DFT results

With optB88-vdW, we obtain for cubic MnRh2Al (space group Fm-3m, No. 225) a density of states N(E) averaged over approximately EF ± 0.2 eV of 0.634 states/eV per atom, a ⟨vF⟩ of 2.166 10⁵ m/s, a spin polarization ratio near the Fermi energy of 80.13 % and a largest local spin magnetic moment μ_spin of 3.368 Bohr magnetons.
Calculations on β-W-type Nb3In (at 6 GPa) with DFT-PBEsol yield a density of states N(E) averaged over approximately EF ± 0.2 eV of 1.492 states/eV per atom.
Calculations on trigonal MgLuNi2P2 (space group P-3m1, No. 164) with DFT-PBEsol yield a density of states N(E) averaged over approximately EF ± 0.2 eV of 0.419 states/eV per atom, an orientationally averaged unscreened plasma frequency of 4.210 eV, an unscreened plasma energy in the basal plane of 4.963 eV, a ħω_p,c of 1.982 eV, a ρ × λ (directional average) of 15.95 10⁻¹⁶ Ω m² and a ρλ perpendicular to the c-axis of 12.14 10⁻¹⁶ Ω m².
Calculations on trigonal stannous selenide (space group P3m1, No. 156) with r2SCAN+rVV10 yield a density of states N(E) averaged over approximately EF ± 0.2 eV of 0.043 states/eV per atom.
Calculations on cubic NbW (space group Pm-3m, No. 221) with HSEsol yield a density of states N(E) averaged over approximately EF ± 0.2 eV of 0.605 states/eV per atom and a ⟨vF⟩ of 8.067 10⁵ m/s.
With DFT-r2SCAN, we obtain for BaPtAs2 (space group P2/m) a density of states N(E) averaged over approximately EF ± 0.2 eV of 0.110 states/eV per atom, an orientationally averaged unscreened plasma frequency of 2.158 eV and a ρ × λ (directional average) of 73.25 10⁻¹⁶ Ω m².
Calculations on orthorhombic Ba2Mn2FeCoP4 (space group C222, No. 21) with DFT-PBEsol yield a density of states N(E) averaged over approximately EF ± 0.2 eV of 0.686 states/eV per atom.
With DFT-PBEsol, we obtain for tetragonal W3TiCN3 (space group P4mm, No. 99) a density of states N(E) averaged over approximately EF ± 0.2 eV of 0.417 states/eV per atom.
With DFT-PBEsol, we obtain for InGa4As2Sb3 (space group R3m) (-0.75% uniaxial strain along [0001]) a density of states N(E) averaged over approximately EF ± 0.2 eV of 0.034 states/eV per atom, a total energy per atom referenced to zero strain of 0.479 meV per atom and a uniaxial stress (tension positive) of -0.744 GPa.
Calculations on rhombohedral NaRb4NBr2 (space group R-3m, No. 166) with vdW-DF-C09 yield a density of states N(E) averaged over approximately EF ± 0.2 eV of 0.615 states/eV per atom.
Experiment gives FePt (P4/mmm) an ordered moment of 2.8 μB (for Fe, by neutron diffraction, on a bulk sample). With DFT-HSE06, we obtain for L10 iron platinum (space group P4/mmm, No. 123) (+2% [100] uniaxial strain) a density of states N(E) averaged over approximately EF ± 0.2 eV of 0.426 states/eV per atom, a spin polarization ratio near the Fermi energy of -52.45 %, a largest local spin magnetic moment μ_spin of 3.514 Bohr magnetons, a total energy per atom referenced to zero strain of 4.114 meV per atom and a uniaxial stress (tension positive) of 4.769 GPa.
Calculations on tetragonal FePtAl2 (space group P4/mmm, No. 123) with TPSS yield a density of states N(E) averaged over approximately EF ± 0.2 eV of 0.220 states/eV per atom and a ⟨vF⟩ of 5.743 10⁵ m/s.